When ζ′-Au₅Sn is calculated with DFT (r2SCAN), the lattice constant a is 5.117 Å and the lattice constant c is 14.62 Å. In experiments on it, a = 5.092, c = 14.333 Å (diffraction).
When alpha-Ga₂O₃ is calculated with DFT (PBEsol), the lattice constant a is 5.005 Å, the lattice constant c is 13.45 Å, the density is 6.400 g/cm³, the mean distance to the nearest neighbour is 1.932 Å and the mean distance from Ga to its 6 nearest neighbours is 2.005 Å. Experimentally, Ga2O3 (R-3c) has a = 4.983, c = 13.423 Å (α, corundum) and a density of 6.4762 g/cm³ (α (corundum), 297 K, X-ray density).